We ran r²SCAN+U on Mn3O2F4 [P41212] and found that its crystallographic density Dx is 4.36 g/cm3, its energy relative to the most stable decomposition products is 45 meV per atom and its total density of states (TDOS) at EF is 0.06 per eV per atom. When KLaFe2O5 [P4/mmm] is calculated with r²SCAN+U, the total magnetic moment per atom is 0.0 μB per atom. When CuI [Pmm2] is calculated with DFT-HSE06, the calculated lowest direct bandgap is 1.81 eV. Experiment gives CuI (F-43m) a band gap of 3.1 eV (approximate value). When Mg4MnO5 [C2/m] is calculated with r²SCAN+U, the total magnetic moment per atom is 0.0 μB per atom. When Bi2GeTe4 [R-3m] is calculated with DFT-HSE06, the calculated band gap is 0.9 eV. In experiments on it, the band gap is 0.18 eV. We ran DFT-PBE on CuCr2S4 [Cm] and found that its formation energy per atom is -0.4 eV atom⁻¹. When LiSr4B3N6 [Im-3m] is calculated with DFT-PBE, the total magnetic moment per atom is 0.0 μB per atom. We ran DFT-r2SCAN on BaFeO3 [C2/m] and found that its crystallographic density Dx is 6.18 g/cm3, its energy relative to the most stable decomposition products is 11 meV per atom and its cohesive energy (E_coh) is 5.30 eV atom⁻¹. In experiments on BaFeO3 (perovskite type), the density is 6.303 g/cm³ (X-ray cell volume). We ran DFT-r2SCAN on Be(BF4)F [P31c] (remark: without LO-TO splitting) and found that its highest phonon wavenumber at q = 0 (without LO–TO splitting) is 1391 cm-1. We ran DFT-PBE on EuIn2 [P-3m1] and found that its formation energy per atom is -0.5 eV atom⁻¹. We ran PBEsol, at 300 K with vibrations on MoMnP [P-62m] and found that its PBEsol volume at 300 K including vibrational effects is 12.13 Å^3/atom. We ran DFT-r2SCAN on LiYB4 [Cmmm] and found that its formation energy per atom is -0.5 eV atom⁻¹. When 1T-MnO2 is calculated with DFT-r2SCAN, the volume per atom is 11 Å^3/atom. In experiments on MnO2 (P42/mnm), the volume is 9.25 Å³/atom (diffraction). We ran DFT-r2SCAN on MnAs [Fm-3m] and found that its total magnetic moment per atom is 2.0 μB per atom. Experiment gives MnAs (phase not stated) a saturation moment per atom of 1.7 μB (saturation moment at 0 K). We ran DFT-PBE on HoPdSb [P63mc] (remark: 4f moments left out) and found that its total magnetic moment per atom is 0.0 μB per atom. When Mo9P [P4/m] is calculated with DFT-PBE, the crystallographic density Dx is 9.69 g/cm3, the cohesive energy (E_coh) is 6.04 eV atom⁻¹ and the total density of states (TDOS) at EF is 0.73 per eV per atom. We ran DFT-r2SCAN on MnTiO4 [Pmn21] and found that its formation energy per atom is -2.7 eV atom⁻¹. When KCaSiB7 [Pmc21] is calculated with DFT-r2SCAN, the modulus of rigidity is 94.7 GPa and the Young's modulus of elasticity is 226 GPa. We ran a test of r²SCAN's magnetic order (no splitting calculated) on Ba4Ru3O10 [Cmce] and found that its average altermagnetic splitting ⟨ΔE⟩ from HSE06 is 0.000 eV. When TlMgCl3 [Cmcm] is calculated with r²SCAN+rVV10, the formation energy per atom is -1.8 eV atom⁻¹. We ran DFT-HSE06 on TlIBr [I4/mmm] and found that its calculated band gap is 2.3 eV. We ran r²SCAN+rVV10 on hollandite RbRu4O8 and found that its volume per atom is 12 Å^3/atom. We ran DFT-r2SCAN on MnNiBi [P4/nmm] and found that its maximum atomic magnetic moment μ_max is 4.02 μB, its magnetic polarization J is 0.94 T, its absolute value of the spin polarization at EF is 19 % and its min(E_non-FM) − EFM is 63 meV per magnetic atom. When La2InSe4Cl [C2/m] is calculated with r²SCAN+rVV10, the crystallographic density Dx is 5.97 g/cm3, the energy relative to the most stable decomposition products is 44 meV per atom and the cohesive energy (E_coh) is 4.78 eV atom⁻¹. When NiHf2S4 [C2/m] (double counting: fixed, kelvin: 600) is calculated with PBEsol+DMFT at 600 K with a fixed double counting, the minimum of the magnetic-ion character at the VBM and at the CBM (DMFT, 0 if gapless or if the gap is set by a wide band) is 0.0 %. We ran DFT-PBE on NdAsTe [I4/mmm] and found that its formation energy per atom is -1.2 eV atom⁻¹. When Ni2MnGeO6 [C2/m] is calculated with r²SCAN+rVV10, the total magnetic moment per atom is 0.0 μB per atom. When CoHfF6 [P-1] is calculated with r²SCAN+U, the formation energy per atom is -3.4 eV atom⁻¹. When Cs2Na2IrO4 [C2/m] is calculated with DFT-r2SCAN, the formation energy per atom is -1.4 eV atom⁻¹. We ran DFT-r2SCAN on 2H-LiTaSe2 [P63/mmc] and found that its crystallographic density Dx is 7.97 g/cm3, its energy relative to the most stable decomposition products is -8 meV per atom and its cohesive energy (E_coh) is 4.80 eV atom⁻¹. When LiMgN [P42/mmc] is calculated with r²SCAN+rVV10, the volume per atom is 10 Å^3/atom. We ran DFT-r2SCAN on K5AuO2I2 [I4/mmm] and found that its volume per atom is 28 Å^3/atom. Experimentally, K5AuO2I2 (Pbam) has a volume of 27.84 Å³/atom (diffraction).